MACE-MPA-0 (machine-learned potential) gives RuCuZn2 (P4/mmm) (remark: without LO-TO splitting) a highest zone-center phonon frequency of 227 cm⁻¹. DFT (LDA) gives AuSn2 (Fm-3m) a volume of 24.2 Å³ per atom. Experimentally, AuSn2 (Pbca) has a volume of 23.72 Å³/atom (diffraction). DFT-PBEsol gives Cd5Hg3S8 (R3m) a bulk modulus of 61 GPa. DFT (r2SCAN) gives Ta2O5 (Pmmn) (+1.5% biaxial strain in the (001) plane) a lattice constant a of 3.894 Å, a lattice constant b of 13.20 Å, a lattice constant c of 3.852 Å, a density of 7.413 g/cm³, a mean distance to the nearest neighbour of 1.950 Å and a shortest distance from O to its first shell of neighbours of 1.922 Å. When unstrained Ta2O5 (phase not stated) is measured, the density is 8.2 g/cm³ (printed as specific gravity). DFT (LDA) gives CaF6Sn (P312) (pressure: 8 GPa) (remark: without LO-TO splitting) a highest zone-center phonon frequency of 630 cm⁻¹. PET-MAD-S 1.6+D3(BJ) (machine-learned potential) predicts that K2RbSc3Se6 (Cm) has a formation energy of -1.90 eV per atom. PBEsol+SOC gives TiNb2Au9 (P-3m1) (remark: doubtful: a missing or small moment may come from starting with too little spin, or none) a density of states within about 0.4 eV of the Fermi level of 1.587 states/eV per atom and a largest spin moment on one atom of 0.001 μB. DFT-PBEsol predicts that Al3Cu2NiY3 (P-62m) has a density of states within about 0.2 eV of the Fermi level of 0.780 states/eV per atom. DFT-PBEsol predicts that Pt3Li2 (P-3m1) (remark: doubtful: the result may have an error that comes from the set-up or the analysis) has an electron-phonon coupling constant λ of 1.155. DFT-PBEsol gives BiHfMg (P4/nmm) (remark: without LO-TO splitting) a highest zone-center phonon frequency of 229 cm⁻¹. rev-vdW-DF2 predicts that BSF (P3m1) (remark: without LO-TO splitting) has a highest zone-center phonon frequency of 1186 cm⁻¹. DFT (r2SCAN) predicts that Pt5Ru (C2/m) has a volume of 15.0 Å³ per atom. PET-OMat-S (machine-learned potential) gives LaRu2Sb2 (I4/mmm) a formation energy of -0.47 eV per atom. DFT (r2SCAN) gives Rh7Ta (Fm-3m) a formation energy of -0.29 eV per atom. DD-RSH-CAM predicts that Br6LiNaSn2 (R3) has a calculated smallest direct gap of 4.579 eV. DFT (r2SCAN) predicts that PbTe2 (I4/mcm) has a volume of 33.8 Å³ per atom.